Formula  Symmetry  System  Functional  Remark  Result  observed
silver gallium germanide AgGa2Ge  P4/mmm, no. 123  keeping the MgGa2Ge lattice  PBEsol  doubtful  mean Fermi velocity 11.21 10⁵ m/s  -
paramontroseite VO2  -  biaxially strained by +1% in the (001) plane  HISS  doubtful  computed band gap 2.3 eV  unstrained VO2 (monoclinic): band gap = 0.6 eV (semiconducting phase, approximate value)
Hf4Ru intermetallic  I4/m, no. 87  pressure: 6 GPa  SevenNet-0 (machine-learned potential)  -  volume 20 Å³ per atom  -
yttrium scandium sulfide YScS2  P4/mmm, no. 123  -  PET-OMAD-S (machine-learned potential)  -  transverse speed of sound in a polycrystal 3.263 km/s; elastic Debye temperature 407.5 K  -
GeBiTe3  R-3, no. 148  uniaxial strain ∥ [1-100]: +3%  r2SCAN+D3(BJ)  -  lattice constant a 7.511 Å; lattice constant c 21.48 Å; density 6.440 g/cm³; mean distance to the nearest neighbour 2.673 Å; shortest distance from Te to its first shell of neighbours 2.593 Å; longest distance from Te to its first shell of neighbours 2.599 Å  -
lead cadmium tin selenide PbCdSnSe3  P3m1, no. 156  -  PET-OMAD-S (machine-learned potential)  -  elastic constant C44 30.31 GPa; Poisson's ratio (Hill average) 0.317; longitudinal speed of sound in a polycrystal 3.426 km/s; transverse speed of sound in a polycrystal 1.774 km/s; elastic Debye temperature 200.6 K  -
ytterbium silver ruthenium silicide Yb2AgRu3Si4  C222, no. 21  -  PBEsol  -  computed band gap 0.0 eV  -
Cd3Be3Se4Te2  P3m1, no. 156  -  r2SCAN  -  lowest optical phonon at the zone centre (negative if imaginary) 25.98 cm⁻¹  -
CoCu5  P4/mmm  +1.5% uniaxial strain along [001]  r2SCAN  -  volume 11 Å³ per atom  -
strontium lead selenide Sr3PbSe4  Pmmm, no. 47  -  PBEsol  -  lowest optical phonon at the zone centre (negative if imaginary) 45.22 cm⁻¹  -
Ag3Cu2In intermetallic  P-6m2, no. 187  -  mBEEF  -  density of states within about 0.2 eV of the Fermi level 0.229 states/eV per atom  -
zirconium tin titanium telluride ZrSnTi2Te8  C2/m, no. 12  -  HSE06+D3(BJ)  -  volume 27 Å³ per atom  -
thallium copper oxide TlCu3O2  P2, no. 3  pressure: 5 GPa  PBEsol  -  volume 14 Å³ per atom  -
BaZnNiGa intermetallic  R3m, no. 160  -  r2SCAN  -  density 6.012 g/cm³; mean distance to the nearest neighbour 2.662 Å; lattice constant a 4.255 Å; lattice constant c 17.50 Å; mean distance from the Zn site to its 6 nearest neighbours 2.502 Å  -
BaZn intermetallic  Pm-3m, no. 221  -  MS2  -  volume 33 Å³ per atom  -
TiV2Ru  F-43m  at 3 GPa  HISS  -  volume 13 Å³ per atom  -
In2Ga3BSb6  Pmm2, no. 25  -  r2SCAN+SOC  -  volume 29 Å³ per atom  -
3R-TaS2  -  uniaxial strain ∥ [0001]: -3%  r2SCAN+D3(BJ)  -  lowest optical phonon at the zone centre (negative if imaginary) 235.4 cm⁻¹  -
Ta4ON  I-4m2, no. 119  -  PBEsol  -  formation energy -1.1 eV per atom  -
lithium beryllium arsenide LiBeAs  P4/nmm, no. 129  biaxially strained by +1.5% in the (100) plane  LDA  -  volume 14 Å³ per atom  unstrained LiBeAs (P4/nmm): volume = 14.57 Å³/atom (diffraction)
PtIn2  Fm-3m  -  SOGGA  -  lowest optical phonon at the zone centre (negative if imaginary) 142.0 cm⁻¹  -
beryllium cadmium zinc sulfide BeCdZn2S4  R3m, no. 160  biaxially strained by +3% in the (0001) plane  r2SCAN  -  lowest optical phonon at the zone centre (negative if imaginary) 44.16 cm⁻¹; mean electronic relative permittivity 5.326; long-wavelength refractive index (mean over directions) 2.308; birefringence (extraordinary less ordinary index) -0.001  -
gold copper indium oxide AuCuIn2O4  P-6m2, no. 187  -  LDA+U  -  volume 14 Å³ per atom  -
potassium zinc antimonide KZn4Sb3  P4/mmm, no. 123  -  HSE06  -  density of states within about 0.2 eV of the Fermi level 0.078 states/eV per atom; shear modulus (Hill average) 8.44 GPa; Young's modulus (Hill average) 22.94 GPa; elastic constant C11 61.28 GPa; elastic constant C12 16.12 GPa; elastic constant C13 13.64 GPa  -
CaPd2Ag4 intermetallic  I4/mmm, no. 139  -  WC  -  density of states within about 0.2 eV of the Fermi level 0.328 states/eV per atom  -
beta-Ga2O3  C2/m, no. 12  biaxially strained by +3% in the (010) plane  GFN1-xTB (tight binding)  -  energy relative to the unstrained cell 14.34 meV/atom; mean in-plane stress, positive in tension 6.507 GPa  -
Ta3Cr2 intermetallic  R-3m, no. 166  -  SCAN  -  density of states within about 0.2 eV of the Fermi level 0.679 states/eV per atom  -
Cu5Ga  Cmmm  +2% biaxial strain in the (001) plane  r2SCAN+D3(BJ)-ATM  -  density of states within about 0.2 eV of the Fermi level 0.315 states/eV per atom; mean in-plane stress, positive in tension 2.316 GPa  -
cadmium sulfide CdS  P42/mnm, no. 136  -  PBEsol  without LO-TO splitting  highest zone-center phonon frequency 312 cm⁻¹  CdS (F-43m): highest zone-centre phonon = 246 cm⁻¹ (film, 4.1 nm, 100 K, in situ resonant Raman)
Zr2AuAl2 intermetallic  P4/mbm, no. 127  -  HISS  -  density of states within about 0.2 eV of the Fermi level 0.210 states/eV per atom  -
Mg2Hg3Se3Te2  R3m  +1.5% biaxial strain in the (0001) plane  B3PW91  -  computed band gap 0.3 eV  -
Na3WO3F3  R3, no. 146  +2.4% [0001] uniaxial strain, lateral dimensions fixed  PBEsol  without LO-TO splitting  highest zone-center phonon frequency 909 cm⁻¹  -